DFT results

Crystal & Symmetry & Case & Functional & Remark & net spin moment [μB/atom] & experiment \\
\hline
FeAgNi & I4mm & - & BLYP & - & 1.09 & - \\
Pt3Ni2In & P4/mmm & on the lattice of Pt3Ni2Au & vdW-DF-C09 & - & 0.26 & - \\
Co2Al3RuCu2 & I4mm & - & DFT (PBEsol) & doubtful: it relaxed to a cell whose proportions differ from the given one's by over 8% & 0.26 & - \\
Heusler NbCo2Al & Fm-3m & - & LAK & - & 0.50 & saturation moment per atom = 0.338 μB (L2_1) \\
NbVRh4Sn2 & Cmmm & - & DFT (r2SCAN) & not the ground state & 0.28 & - \\
TiFe & Cmmm & on the lattice of MnFe & DFT (PBEsol) & - & 0.28 & - \\
RuCoAl & Cmcm & +1.6% biaxial strain in the (001) plane & DFT (r2SCAN) & - & 0.92 & - \\
Ni7Ge & Fm-3m & +3.6% biaxial strain in the (001) plane, other dimensions held & r2SCAN+rVV10 & - & 0.50 & - \\
K2TiH5 & P4/mmm & - & DFT (r2SCAN) & - & 0.00 & - \\
Fe5Ru & Cmmm & - & rev-vdW-DF2 & - & 2.09 & - \\
antiperovskite Mn3SnN & Pm-3m & - & DFT-LDA & - & 1.40 & saturation moment per atom = 0.396 μB (perovskite, ferromagnetic, per Mn atom) \\
CaOsRuO6 & P312 & - & PBEsol+SOC & - & 0.00 & - \\
triiron aluminide & Fm-3m & +3.6% biaxial strain in the (111) plane & DFT (PBEsol) & - & 1.50 & unstrained Fe3Al (Fm-3m): saturation moment per atom = 1.3 μB \\
tetragonal manganese mononitride & - & +3% uniaxial strain along [110], other dimensions held & hybrid DFT (HSE06) & - & 0.00 & - \\
Mo4GeSn3 & P-43m & - & DFT (PBEsol) & - & 0.96 & - \\
VRuPtAu & Pmmm & -3% biaxial strain in the (100) plane & DFT (PBEsol) & - & 0.12 & - \\
L12-ordered PtFe3 & - & - & mBEEF & - & 2.33 & saturation moment per atom = 2.2 μB (Cu3Au (L1_2) type, ordered, extrapolated to 0 K, magnetization) \\
FeRh2In & P4/mmm & - & AM05 & - & 1.07 & - \\
Fe3Ge & Fm-3m & - & r2SCAN+SOC & - & 1.79 & saturation moment per atom = 1.323 μB (saturation magnetisation) \\
CrPd3 & Pm-3m & on the lattice of CrRh3 & DFT (PBEsol) & - & 0.60 & - \\
Mg4VO5 & I4/m & - & rSCAN & not the ground state & 0.30 & - \\
Ni3Pd & Fmmm & - & WC & - & 0.58 & Ni0.75Pd0.25 (alloy, Fm-3m): saturation moment per atom = 0.59 μB \\
CdCu2ZnO4 & P-42m & - & PBEsol+SOC & - & 0.24 & - \\
iron(III) tantalate & I-4m2 & -1.2% biaxial strain in the (001) plane & r2SCAN0 & - & 0.00 & - \\
ilmenite nickel titanate & - & -1.5% uniaxial strain along [0001] & r2SCAN+rVV10 & not the ground state & 0.40 & unstrained NiTiO3 (R-3): saturation moment per atom = 0.446 μB (in a saturating field, 1.5 K, pulsed-field magnetisation) \\
CaVNiAs2 & I-4m2 & - & hybrid DFT (HSE06) & - & 0.25 & - \\
MnFe5P & P4/mmm & - & DFT (r2SCAN) & doubtful: it relaxed to a cell whose proportions differ from the given one's by over 8% & 2.41 & - \\
CoNiZnSi & F-43m & - & MVS & doubtful & 0.29 & - \\
tetragonal SRO & I4/mcm & -1% uniaxial strain along [001] & mBEEF & - & 0.40 & unstrained SrRuO3 (GdFeO3-type orthorhombic perovskite, Pnma): saturation moment per atom = 0.32 μB (approximate) \\
Rb2MnCl5Br & I4mm & - & PBEsol+SOC & - & 0.33 & - \\
Mn4STe3 & R3m & - & DFT (r2SCAN) & not the ground state & 2.50 & - \\
MnNbAl & P63/mmc & - & PBEsol+SOC & - & 0.75 & - \\